DFT results

HSE06@PBE predicts that GeS2Sn (P4mm, no. 99) has a theoretical band gap of 0.64 eV.
vdW-DF-cx gives BaO6SrZr2 (Pmm2, no. 25) (remark: doubtful) a theoretical band gap of 3.15 eV.
PBE+D3 predicts that In4SSe3 (P3m1, no. 156) (+2% biaxial strain in the (0001) plane, other dimensions held) has a theoretical band gap of 0.18 eV.
PBEsol predicts that AlGaO3 (R-3, no. 148) (R-3 order with 62% unlike pairs) has a theoretical band gap of 3.90 eV. When AlGaO3 (alloy, R-3c) is measured, the band gap is 6.45 eV (film, XPS energy-loss onset).